Calculated properties

GdAl<sub>23</sub>GeSi<sub>5</sub>O<sub>48</sub> (P1, no. 1); DFT-HSE06; theoretical band gap E<sub>g</sub> 5.98 eV
Li4Ba6Mg2NF17 (P4/mmm); DFT-HSE06; theoretical band gap E<sub>g</sub> 1.94 eV
Ti<sub>2</sub>PTe<sub>2</sub> (P-3c1, no. 165); r2SCAN+rVV10; theoretical band gap E<sub>g</sub> 0.00 eV; vs measured: Ti2PTe2 (rhombohedral tetradymite type, R-3m): band gap = 0 eV (metallic, no gap)
YZr3N5 (Cm); DFT-r2SCAN; theoretical band gap E<sub>g</sub> 1.30 eV
Sr3GeO (R-3); DFT-r2SCAN; theoretical band gap E<sub>g</sub> 0.00 eV
Ba<sub>2</sub>Pt<sub>2</sub>AgZn (P-4m2, no. 115); DFT-r2SCAN; theoretical band gap E<sub>g</sub> 0.00 eV
indium borate (InBO<sub>3</sub>) (P-62c, no. 190); G0W0 with spin-orbit coupling; theoretical band gap E<sub>g</sub> 5.24 eV; vs measured: InBO3 (R-3c): band gap = 5.4 eV (powder)
Ca<sub>2</sub>Ru<sub>2</sub>O<sub>7</sub> (Fd-3m, no. 227); DFT-HSE06; theoretical band gap E<sub>g</sub> 0.83 eV